beta-magnesium silicide was studied in r2SCAN, where its total (electronic + ionic) dielectric constant equals 19.5. Measurements on Mg2Si (Fm-3m) find a static permittivity of 18.8.
Within r2SCAN0, cubic barium tin oxide is found to have a total (electronic + ionic) dielectric constant of 16.5. As measured, it has a static permittivity of 17 (perovskite).
monoclinic wolframite scandium niobate was studied in r2SCANh, where its total (electronic + ionic) dielectric constant equals 23.9.
Y₃InO₆ (space group Ia3̄, no. 206) was studied in r2SCAN, where its total (electronic + ionic) dielectric constant equals 12.1.